Calculated properties

1. Li3SrVN3 (lithium strontium vanadium nitride) (R-3): DFT (r2SCAN) calculated band gap E_g 2.52 eV
2. LaZnFe2O6 (lanthanum zinc iron oxide) (Pm): r2SCAN+U calculated band gap E_g 0.24 eV
3. CaV4O9 (calcium vanadium oxide) (P4/n): hybrid DFT (HSE06) calculated band gap E_g 3.98 eV
4. Heusler AlMnRh2: DFT (r2SCAN) calculated band gap E_g 0.00 eV
5. NbV2W3 (C2/m): DFT (r2SCAN) calculated band gap E_g 0.00 eV
6. As2DyO6Tl3 (P-3m1): hybrid DFT (HSE06) (remark: 4f levels left out) calculated band gap E_g 3.49 eV
7. IrPtSi (iridium platinum silicide) (F-43m): DFT (r2SCAN) calculated band gap E_g 0.00 eV
8. C10H22Cl2CuN2O8S2 (P-1): hybrid DFT (HSE06) calculated band gap E_g 2.65 eV
9. Cl4K6O (R-3c): hybrid DFT (HSE06) calculated band gap E_g 3.23 eV
10. UZr2F11 (uranium zirconium fluoride) (Ibam): hybrid DFT (HSE06) calculated band gap E_g 2.03 eV
11. rhodonite (MnO3Si): hybrid DFT (HSE06) calculated band gap E_g 4.27 eV
12. Pt2Sn (I4/mmm): DFT (r2SCAN) calculated band gap E_g 0.00 eV
13. Ca4Mg3H14 (calcium magnesium hydride) (P-62m): hybrid DFT (HSE06) calculated band gap E_g 4.21 eV
14. NbMn3Ga2C2 (niobium manganese gallium carbide) (P3m1): DFT (r2SCAN) calculated band gap E_g 0.00 eV
15. LaRu2SnP (lanthanum ruthenium tin phosphide) (P4/nmm): hybrid DFT (HSE06) calculated band gap E_g 0.00 eV
16. Ca2Mo3O8 (P63mc): hybrid DFT (HSE06) calculated band gap E_g 1.83 eV
17. huntite-type Al3B4GdO12: hybrid DFT (HSE06) calculated band gap E_g 7.22 eV; vs experiment: optical gap = 7.08 eV (UV transmission cut-off edge)
18. Na3RuO5 (P3121): hybrid DFT (HSE06) calculated band gap E_g 2.08 eV
19. K2NiF4-type CrO4Sr2: hybrid DFT (HSE06) calculated band gap E_g 2.21 eV; vs experiment: CrO4Sr2 (I4/mmm): band gap = 0.3 eV (film, in-plane optical conductivity)
20. AmH3O3 (P63/m): hybrid DFT (HSE06) calculated band gap E_g 3.33 eV
21. F2Ho2OSe (P63/m): hybrid DFT (HSE06) (remark: 4f levels left out) calculated band gap E_g 3.88 eV
22. SmCuSn (P63mc): DFT (r2SCAN) (remark: 4f levels left out) calculated band gap E_g 0.00 eV
23. Mg3MoPt12 (P4/mmm): DFT (r2SCAN) calculated band gap E_g 0.00 eV
24. AlFrO8S2 (P-3): hybrid DFT (HSE06) calculated band gap E_g 7.39 eV